Calculated properties

compound & symmetry & functional & cell volume per atom [Å³ per atom] & expt. \\
\hline
Fe$_{4}$YB$_{12}$ & Immm, orthorhombic & DFT-r2SCAN & 10.8 & - \\
ilmenite-type MnNiO$_{3}$ & R-3, rhombohedral & r2SCAN+rVV10 & 9.2 & - \\
Os$_{5}$FeZr$_{3}$ & R-3m, rhombohedral & DFT-PBE & 16.6 & - \\
Ca$_{8}$Se$_{7}$ & Fm-3m, cubic & DFT-r2SCAN & 27.6 & - \\
Be$_{3}$Ni$_{3}$Sc$_{4}$Si$_{2}$ & Amm2, orthorhombic & DFT-PBE & 13.6 & - \\
thiophosphoryl fluoride (PSF$_{3}$) & P2$_{1}$/c, monoclinic & r2SCAN+D4 & 18.1 & - \\
chromium(II) chloride (CrCl$_{2}$) & Pnnm, orthorhombic & r2SCAN+U+rVV10 & 22.4 & volume 22.88 Å³/atom (diffraction) \\
AlCs$_{2}$H$_{3}$ & P6$_{3}$mc, hexagonal & DFT-r2SCAN & 27.3 & - \\